{"formula": "Ba2GaNbO6", "sg": "P4/mmm", "case": "-2.4% uniaxial strain along [100]", "xc": "HSE06", "remark": "without LO-TO splitting", "highest-frequency Γ mode without LO–TO splitting [cm^-1]": 694}
{"formula": "TiCuBaH6", "sg": "F-43m, cubic", "case": "+0.5% uniaxial strain parallel to [111]", "xc": "PBEsol", "near-Fermi-level density of states (DOS, window half-width ≈ 0.2 eV) [states/eV per atom]": 0.721, "spin polarization P close to the Fermi level [%]": 88.43, "max. atomic spin moment ms [Bohr magnetons]": 0.814, "strain energy [meV atom⁻¹]": -1.106, "uniaxial stress (tension positive) [GPa]": 0.068}
{"formula": "NbYSe4", "sg": "I41/a, tetragonal", "xc": "HSE06", "a-axis lattice constant [angstrom]": 6.557, "lattice parameter c [angstrom]": 14.62, "density ρ [g/cm3]": 5.259, "mean nearest-neighbour distance [angstrom]": 2.498, "smallest first-neighbour distance of niobium [angstrom]": 2.408, "longest Nb bond length in the first coordination shell [angstrom]": 2.408}
{"formula": "Na3SF", "sg": "Pm-3m", "xc": "WC", "calculated minimum direct energy gap [eV]": 2.570}
{"formula": "C32H34N2O2S2", "sg": "P-1, triclinic", "case": "under an applied pressure of 4.5 GPa", "xc": "r²SCAN+D3(BJ)", "remark": "without LO-TO splitting", "highest-frequency Γ mode without LO–TO splitting [cm^-1]": 3284}
{"formula": "Pd7Ta", "sg": "Fm-3m, cubic", "xc": "OFR2", "cell volume per atom [A^3/atom]": 14.8}
{"formula": "C12Cl8N4Se2", "sg": "C2/m", "xc": "HSE06+D3(BJ)", "remark": "doubtful", "average electron effective mass [m_e]": 7.88}
{"formula": "SnLa4PTe2", "sg": "P2/m, monoclinic", "xc": "HSE06", "remark": "doubtful: it includes the strain energy of another functional's geometry", "formation energy from the elements [eV/atom]": -1.63}
{"formula": "NiCa2N2", "sg": "C2/m, monoclinic", "xc": "r2SCAN", "cell volume per atom [A^3/atom]": 15.0, "experiment": "NiCa2N2 (I4/mmm): volume 15.56 Å³/atom (297 K, diffraction)"}
{"formula": "Sn2Pd7AgAu2", "sg": "Cm, monoclinic", "xc": "HSE06", "calculated energy band gap [eV]": 0.00}
{"formula": "HgMnSeTe", "sg": "P3m1", "case": "on the lattice of HgZnSeTe", "xc": "r2SCAN", "mean nearest-neighbour distance [angstrom]": 2.637, "mean distance d_avg of the 4 nearest atoms from the Mn site [angstrom]": 2.650}
{"formula": "manganese tetraboride", "sg": "Immm, orthorhombic", "case": "sheared by +1.5% between the [001] and [100] axes", "xc": "PBEsol", "calculated energy band gap [eV]": 0.00}